{"compound": "YSc₂GaC", "space_group": "No. 123", "method": "DFT-HSE06", "theoretical E_gap [eV]": 0.0}
{"compound": "Cu2ZnSnS4", "space_group": "Pmc21", "experiment": "Cu2ZnSnS4 (I-4): volume 20.02 Å³/atom (293 K, diffraction)", "method": "DFT-PBEsol", "V/N [Å³/atom]": 20}
{"compound": "Hf₂O₃", "space_group": "No. 12", "method": "r²SCAN+D3(BJ)", "V/N [Å³/atom]": 13}
{"compound": "Fe₂Mn₃Pt", "space_group": "No. 164", "system": "-3.6% biaxial strain in the (0001) plane", "method": "DFT (LDA)", "total magnetic moment per atom [μB per atom]": 1.7}
{"compound": "MgCd6Te7", "space_group": "R3m", "method": "DFT-PBEsol", "V/N [Å³/atom]": 34}
{"compound": "In₃Se₂S₂", "space_group": "No. 12", "method": "DFT-r2SCAN", "DOS near E_F (about ±0.2 eV) [states/eV per atom]": 0.152}
{"compound": "SrVS₃", "space_group": "No. 36", "method": "SevenNet-0 (machine-learned potential)", "remark": "without LO-TO splitting", "ω_max(Γ) [cm^-1]": 369}
{"compound": "C14 TiCr₂", "method": "rev-vdW-DF2", "remark": "doubtful: it includes the strain energy of another functional's geometry", "E_f [eV atom⁻¹]": -0.1}
{"compound": "CrAg₃Te₄", "space_group": "No. 44", "method": "DFT-PBEsol", "total magnetic moment per atom [μB per atom]": 0.3}
{"compound": "CrInTe4", "space_group": "P2/m", "system": "on the lattice of CrAuTe4", "method": "DFT-PBEsol", "DOS near E_F (about ±0.4 eV) [states/eV per atom]": 0.604, "maximum local spin moment [μ_B]": 2.728}
{"compound": "NbS2", "system": "sheet, +2% uniaxial strain in its plane, at right angles to a shortest lattice vector, other dimensions held", "method": "DFT-r2SCAN", "remark": "without LO-TO splitting", "ω_max(Γ) [cm^-1]": 396}
{"compound": "Ta₄Ir₅P₅", "space_group": "No. 82", "system": "at 4 GPa", "method": "DFT-HSE06", "lattice parameter a [Å]": 9.109, "lattice constant c [Å]": 5.843, "density [g/cm³]": 12.60, "average nearest-neighbor distance [Å]": 2.471, "minimum distance from P to its nearest neighbors [Å]": 2.455, "longest P bond length in the first coordination shell [Å]": 2.973}
{"compound": "BaNb₂O₆", "space_group": "No. 51", "system": "-1.2% biaxial strain in the (001) plane", "method": "DFT-r2SCAN", "directionally averaged hole effective mass (harmonic mean) [m_e]": 1.905, "E_strained − E_unstrained [meV/atom]": 4.620, "mean in-plane stress σ_∥ (positive = tensile) [GPa]": -4.150}
{"compound": "Mo₄Mn₅CrNi₂", "space_group": "No. 12", "method": "DFT-PBEsol", "DOS near E_F (about ±0.4 eV) [states/eV per atom]": 1.022, "Voigt–Reuss–Hill shear modulus [GPa]": 140.2, "Young's modulus E in the Hill approximation [GPa]": 363.2, "ν (Hill average)": 0.295, "longitudinal sound speed in the polycrystalline material [km s⁻¹]": 7.111, "polycrystalline transverse sound velocity [km s⁻¹]": 3.832}
{"compound": "Ti₂PtAl₃", "space_group": "No. 65", "system": "+1.5% shear strain between [100] and [010]", "method": "PET-OMat-S (machine-learned potential)", "E_strained − E_unstrained [meV/atom]": 1.013, "tangential stress [GPa]": 1.378}
{"compound": "Ag₇Ge", "space_group": "No. 225", "method": "PET-OMAD-S (machine-learned potential)", "longitudinal sound speed in the polycrystalline material [km s⁻¹]": 3.795, "polycrystalline transverse sound velocity [km s⁻¹]": 1.667, "Debye temperature Θ_D from the average sound velocity [K]": 219.1}
{"compound": "Mo₂CrRuN₄", "space_group": "No. 164", "method": "MACE-MPA-0 (machine-learned potential)", "E_f [eV atom⁻¹]": -0.2}
{"compound": "PbCdSTe", "space_group": "R3m", "system": "+1.5% biaxial strain in the (0001) plane", "method": "MACE-MPA-0 (machine-learned potential)", "E_strained − E_unstrained [meV/atom]": 2.495, "mean in-plane stress σ_∥ (positive = tensile) [GPa]": 0.949}
{"compound": "InS", "space_group": "No. 139", "system": "at 1.5 GPa", "method": "DFT (LDA)", "DOS near E_F (about ±0.2 eV) [states/eV per atom]": 0.064}
{"compound": "Au4Zn2Al", "space_group": "I4/mmm", "system": "+2.4% biaxial strain in the (001) plane", "method": "revTPSS", "DOS near E_F (about ±0.2 eV) [states/eV per atom]": 0.298}
{"compound": "Ga₂Te₅", "space_group": "No. 87", "experiment": "Ga2Te5 (I4/m): smallest direct gap 1.36 eV (film, optical absorption corrected for scattering)", "method": "DSH", "theoretical lowest direct band-gap energy E_dir [eV]": 1.772}
{"compound": "NaCu₂LaP₂", "space_group": "No. 164", "method": "PET-OMAD-S (machine-learned potential)", "minimum optical phonon frequency ω_min at the Γ point (imaginary modes negative) [cm^-1]": 102.0}
{"compound": "InGaO3", "space_group": "Cmc21", "system": "-1% biaxial strain in the (010) plane", "experiment": "unstrained InGaO3 (β-Ga2O3 type, C2/m): band gap 3.3 eV (approximate)", "method": "HSE06+D3", "theoretical E_gap [eV]": 3.6}
{"compound": "Pt₃Cu₃Al₂", "space_group": "No. 47", "method": "DFT-r2SCAN", "E_f [eV atom⁻¹]": -0.6}
{"compound": "W2MoS6", "space_group": "P-6m2", "method": "DFT-r2SCAN", "remark": "doubtful: it includes the strain energy of another functional's geometry", "E_f [eV atom⁻¹]": -0.9}
{"compound": "Sr₃TiFe₂O₉", "space_group": "No. 123", "system": "-1.6% uniaxial strain along [110]", "method": "DFT-r2SCAN", "DOS near E_F (about ±0.4 eV) [states/eV per atom]": 0.107, "spin polarization P close to the Fermi level [%]": 22.57, "maximum local spin moment [μ_B]": 3.398, "E_strained − E_unstrained [meV/atom]": 2.761, "σ (uniaxial, tension positive) [GPa]": -4.572}
{"compound": "Mg₂GdCu", "space_group": "No. 139", "system": "on the lattice of Mg2GdAg", "method": "HSE12s", "total magnetic moment per atom [μB per atom]": 0.0}
{"compound": "Al₂Te₂ClBr", "space_group": "No. 8", "method": "r²SCAN+D3(BJ)", "E_f [eV atom⁻¹]": -1.0}
{"compound": "TaP₂", "space_group": "No. 191", "method": "DFT-HSE06", "remark": "doubtful: it includes the strain energy of another functional's geometry", "E_f [eV atom⁻¹]": 0.3}
{"compound": "TiPdAu", "space_group": "No. 107", "system": "-3% uniaxial strain along [110]", "method": "SOGGA", "DOS near E_F (about ±0.2 eV) [states/eV per atom]": 0.500, "average electron speed at the Fermi level [10⁵ m/s]": 3.742, "E_strained − E_unstrained [meV/atom]": 12.84, "σ (uniaxial, tension positive) [GPa]": -8.725}
{"compound": "BaAg₂SiS₃Se", "space_group": "No. 35", "method": "WC", "theoretical E_gap [eV]": 0.6}
{"compound": "ScZrBi", "space_group": "P4/nmm", "method": "DFT-PBEsol", "DOS near E_F (about ±0.2 eV) [states/eV per atom]": 0.920, "Voigt–Reuss–Hill shear modulus [GPa]": 29.11, "Young's modulus E in the Hill approximation [GPa]": 78.27, "C11 [GPa]": 97.18, "C12 [GPa]": 75.85, "C13 [GPa]": 65.54}